compound & symmetry & system & method & remark & bulk modulus K [GPa] & lab value \\
\hline
face-centered cubic Li & - & - & GGA-PBEsol & - & 14 & Li (Im-3m): bulk modulus 13.3 GPa (single crystal, from single-crystal elastic constants) \\
Fe₇Pt & Pmmm, #47 & - & HSE06 hybrid DFT & - & 155 & - \\
Mg₂HgC₃N₆ & C2/m, #12 & - & GGA-PBEsol & - & 97 & - \\
Ta4VCr5 & P4/mmm & - & MACE-MPA-0 (machine-learned potential) & - & 238 & - \\
Au6Si & P4/mmm & - & PET-OMat-S (machine-learned potential) & - & 124 & - \\
Ca₅Mg₄Al & P4/mmm, #123 & - & r2SCAN meta-GGA & - & 29 & - \\
TiCu₂Ga & Fm-3m, #225 & - & PET-OMat-S (machine-learned potential) & - & 131 & - \\
RbGeCl₃ & Cmcm, #63 & - & PET-MAD-S 1.6 (machine-learned potential) & - & 25 & - \\
ScTaZn₄ & P6₃mc, #186 & - & r2SCAN meta-GGA & - & 123 & - \\
BeHg3Te4 & I-42m & - & GGA-PBEsol & - & 46 & - \\
CrMg₆ & Fm-3m, #225 & - & r2SCAN meta-GGA & not the ground state & 38 & - \\
SrCaMgH₆ & P3m1, #156 & - & r2SCAN meta-GGA & - & 50 & - \\
Sn₃SiO₈ & C222, #21 & - & rigid-ion Morse (force field) & - & 185 & - \\
Ta₃Ru₃AgAl & Pmm2, #25 & same cell size and shape as Mo₃Ru₃AgAl & PET-MAD-S 1.6 (machine-learned potential) & - & 232 & - \\
Ti2Mn2Ni2GaAl & P-4m2 & - & r2SCAN meta-GGA & - & 189 & - \\
MgHf₂C & R3m, #160 & - & GGA-PBEsol & - & 102 & - \\